Simulation summary

Calculations on the (110) surface of marcasite-type RuAs2 [Pnnm] with r²SCAN yield a surface energy of 1.59 J/m².
Calculations on orthorhombic gadolinium ferrite with r²SCAN (remark: the magnetic order is undecided) yield a maximum local magnetic moment of 6.85 μB, a net magnetization of 0.00 T and an energy by which FM order is favored over the best competing order of -150 meV per magnetic atom. When GdFeO3 (Pnma) is measured, the saturation magnetisation is 0.00942 T (orthoferrite, weak net moment of canted antiferromagnet).
Calculations on GaN3Nb4 [P6_3/mmc] with r²SCAN yield an E_f of -0.94 eV/atom.
Calculations on HfN2Sc [R-3m] with GGA-PBEsol yield a 300 K resistivity of 8-nm-wide square nanowires calculated with spin-orbit interaction of 23.9 μΩ cm.
With Boltzmann equation in r2SCAN+rVV10, we obtain for As2PtSr4 [I-42d] (temperature: 300) a direction-averaged lattice contribution to the thermal conductivity at 300 K from Boltzmann transport theory at the r2SCAN level of 1.20 W m-1 K-1, a κ_lat along the lowest-conductivity axis (T = 300 K, BTE, r²SCAN) of 1.12 W m-1 K-1, a lattice thermal conductivity anisotropy ratio κ_max/κ_min at 300 K (BTE, r2SCAN) of 1.20, an average relative linewidth ⟨Γ/ω⟩ at 300 K from the r2SCAN phonon Boltzmann equation of 2.13 % and an off-diagonal share of the lattice thermal conductivity at 300 K from r2SCAN Boltzmann transport of 18.28 %.
With r²SCAN, we obtain for a (01-18)-oriented surface of O12Sr4Ta3V [R-3] (remark: perhaps lowered by a distortion) a surface energy of 1.24 J/m².
Calculations on P3Se10Tb12 [R-3m] with r²SCAN yield an E_f of -2.07 eV/atom.
Calculations on lithium platinate [Fddd] with r²SCAN yield a net spin moment of 0.00 μB/atom.
Calculations on CaSc4Se4I2 [P-3m1] with r2SCAN+rVV10, from the optical spectrum yield a free-carrier plasma energy of 2.46 eV.
With r2SCAN, from the Fermi surface, we obtain for yttrium tetraboride [P4/mbm] an average unscreened plasma frequency of 3.33 eV.
Calculations on Mg2ZnSe2S [Cmc21] with HSE yield a calculated band gap of 3.50 eV.
With r²SCAN, we obtain for As4Ga3GeLa2NaO2 [P2_1/m] (temperature: 300) a r2SCAN Boltzmann-transport lattice thermal conductivity κl along the best-conducting direction at 300 K of 5.78 W m-1 K-1, an isotope-pure κph at T = 300 K, averaged over directions (BTE, r2SCAN) of 4.12 W m-1 K-1, a four-phonon contribution to the total scattering rate of heat-carrying phonons at 300 K (BTE, r2SCAN) of 9.2 %, a MFP below which phonons contribute 50% of κ_lat at 300 K (r²SCAN, BTE) of 21.6 nm, a κL along a at 300 K (BTE, r2SCAN) of 5.17 W m-1 K-1 and a component of the lattice thermal conductivity tensor along b at 300 K (DFT-r2SCAN, BTE) of 5.78 W m-1 K-1.
Calculations on a (100)-oriented surface of IrSSi [P2_1/c] with r2SCAN+rVV10 yield an ionization energy of 5.66 eV.
With HSE, we obtain for MoO9W2 [P2] a net spin moment of 0.00 μB/atom.
With r2SCAN+rVV10, we obtain for InSCl [P3m1] a compression modulus of 26 GPa.
With HSE, we obtain for CaPt3O6 [C2/m] a calculated band gap of 1.74 eV.
Calculations on Ag2SiTe4Zn [Pc] with r²SCAN yield a net spin moment of 0.00 μB/atom.
With HSE06 with spin-orbit coupling where it matters, at 300 K, we obtain for As2Te2W [R3m] a valence-band DOS effective mass md* from HSE06 of 0.93 m_0.
With r²SCAN, we obtain for CoHf2RhSb2 [I-42d] a cell volume per atom of 19.4 A^3/atom.
With G0W0 with the Bethe-Salpeter equation (from r2SCAN), we obtain for scandium orthoniobate [I4_1md] (remark: estimated for the indirect exciton, with the direct one at 3.90 eV) a calculated optical bandgap at the G0W0/BSE level of 3.72 eV. When ScNbO4 (monoclinic wolframite-type, P2/c) is measured, the band gap is 4.8 eV (powder, UV-vis diffuse reflectance).
Calculations on dilead silicate [P2_1/c] with B3LYP yield an optical permittivity ε_opt of 4.04, a wavenumber of the lowest optical phonon at the Γ point of -25 1/cm and a maximum phonon frequency ω_max at Γ (with NAC) of 934 1/cm.
Calculations on N3TaTi2 [P6_3/mmc] with r²SCAN yield a density ρ of 8.95 g cm⁻³, a signed distance to the hull of all other phases (positive above) of 17 meV per atom, a cohesive energy of 7.01 eV/atom and a density of states at the Fermi level of 0.32 per eV per atom.
Calculations on a (010)-oriented surface of As4Sr3 [Fdd2] with r2SCAN+rVV10 yield a surface energy of 0.68 J/m².
With HSE, we obtain for AsCa2HgP [Cmc2_1] (temperature: 300) a κL along the highest-κL direction (BTE, HSE06, 300 K) of 0.97 W m-1 K-1, an average lattice thermal conductivity without isotope scattering at 300 K from the Boltzmann transport equation using HSE06 of 0.76 W m-1 K-1, a 4-phonon scattering normalised by total scattering for heat-transporting modes at 300 K (phonon Boltzmann equation, HSE06 hybrid DFT) of 19.8 %, a Λ50 at 300 K (phonon BTE, HSE06) of 2.7 nm, a lattice thermal conductivity along the a axis at 300 K from the Boltzmann transport equation with HSE06 of 0.97 W m-1 K-1 and a lattice thermal conductivity along the b axis at 300 K from the Boltzmann transport equation with HSE06 of 0.53 W m-1 K-1.